r2SCAN meta-GGA gives ZrWO5 [I4mm] a mean electron effective mass of 0.47 electron masses.

When LaInO3 (Pnma) is measured, a = 5.722 Å (orthorhombic perovskite, a, setting, on the paper's own axes). DFT (PBE) gives orthorhombic lanthanum indium oxide a lattice constant a of 6.011 Å, a lattice constant b of 8.346 Å, a lattice constant c of 5.770 Å, a density of 6.923 g/cm³, a mean distance to the nearest neighbour of 2.232 Å and a shortest distance from O to its first shell of neighbours of 2.188 Å.

DFT (PBE) gives Li2 Mg2 N1 P1 [R3m, rhombohedral] (remark: doubtful: it includes the strain energy of another functional's geometry) a formation energy of -0.59 eV per atom.

optB88-vdW gives Cl1 Cs1 I1 Rb1 [P4mm, tetragonal] ((001)-plane biaxial strain: -1.2%) a volume of 46.6 Å³ per atom.

AM05 gives rhombohedral barium metatitanate a hole mass (harmonic mean over directions) of 1.504 m_e.

DFT (PBEsol) predicts that Al2 In3 N6 Sc1 [P31m, trigonal] (lattice fixed to that of Ga3ScAl2N6) has a calculated smallest direct gap of 1.774 eV.

Experiment gives In0.5Ga0.5As (alloy, F-43m) a band gap of 0.72 eV (polycrystal, 300 K, direct, n = 5e16 to 2.5e18 cm-3, photoconductivity). DFT (PBEsol) gives ordered In0.5Ga0.5As [Pmm2, orthorhombic] a calculated band gap of 0.00 eV.

Measurements on GaP (F-43m) find a smallest direct gap of 2.77 eV (E0 transition). DFT (PBE) predicts that 3C-gallium monophosphide has a calculated smallest direct gap of 1.560 eV.

MACE-MPA-0 (machine-learned potential) gives ordered GaSb0.75P0.25 [P-43m, cubic] a bulk modulus of 53 GPa.

AM05 gives ordered AlP0.5As0.5 [P-4m2, tetragonal] a formation energy of -0.46 eV per atom.

HSE06 hybrid DFT gives Cr2CN [P4/mmm] a largest spin moment on one atom of 2.341 μB.

In the lab, NaBr (Fm-3m) shows a highest zone-centre phonon of 135 cm⁻¹ (film, far-infrared transmission). DFT (PBE) gives rock salt sodium bromide (+3% uniaxial strain parallel to [001]) (remark: without LO-TO splitting) a highest zone-center phonon frequency of 134 cm⁻¹.

DFT-LDA gives Cu3 Ta1 Ti2 [P3m1, trigonal] a density of states within about 0.2 eV of the Fermi level of 1.056 states/eV per atom.

DFT (PBE) predicts that 3R-copper aluminum dioxide has a calculated band gap of 1.58 eV.

Experiment gives Ni2Si (Ni2In type, P63/mmc) at ambient pressure a = 3.805, c = 4.89 Å (high-temperature θ form). Experiment gives Ni2Si (θ, hexagonal, P63/mmc) at ambient pressure a density of 7.88 g/cm³ (X-ray). DFT (PBEsol) gives hexagonal dinickel silicide (at p = 10 GPa) a lattice constant a of 3.823 Å, a lattice constant c of 4.833 Å, a density of 7.897 g/cm³, a mean distance to the nearest neighbour of 2.277 Å, a shortest distance from Si to its first shell of neighbours of 2.207 Å and a longest distance from Si to its first shell of neighbours of 2.516 Å.

DFT (PBEsol) predicts that Mn2 Pt1 Ru1 Sb2 [Pmn21, orthorhombic] has a density of states within about 0.4 eV of the Fermi level of 0.679 states/eV per atom, a spin polarisation near the Fermi level of -4.35 % and a largest spin moment on one atom of 3.264 μB.

DFT-LDA predicts that Ba2LaTaO6 [P4/mmm] has a volume of 16.0 Å³ per atom.

GW (G0W0@LDA) gives Bi1 Ca1 Mg2 P1 [P3m1, trigonal] (under biaxial strain of +3.6% in the (11-20) plane, other dimensions fixed) a calculated smallest direct gap of 0.609 eV.

DFT (PBE) predicts that C1 Ge2 Si2 Sn1 [P3m1, trigonal] has a volume of 20.2 Å³ per atom.

rev-vdW-DF2 gives N5 Nb1 Ti3 Zr1 [I4mm, tetragonal] ((001)-plane biaxial strain: +2.4%) a calculated band gap of 0.00 eV.

r2SCAN meta-GGA predicts that Hf1 Si6 W2 [C222, orthorhombic] (remark: doubtful: the average over energy may be far from the value at the Fermi level itself, and can even change the other way) has a density of states within about 0.2 eV of the Fermi level of 0.219 states/eV per atom.

DFT-LDA gives alpha-Ga4GeO8 a mean electron effective mass of 0.26 electron masses.

PET-MAD-S 1.6 (machine-learned potential) gives GaBP2 [P3m1] a shear modulus (Hill average) of 80.83 GPa, a Young's modulus (Hill average) of 195.5 GPa, an elastic constant C11 of 212.5 GPa, an elastic constant C12 of 56.00 GPa, an elastic constant C13 of 44.28 GPa and an elastic constant C33 of 305.4 GPa.

DFT (PBEsol) predicts that Hf1 Si4 Ti1 W2 [Pm, monoclinic] has a density of states within about 0.2 eV of the Fermi level of 0.345 states/eV per atom.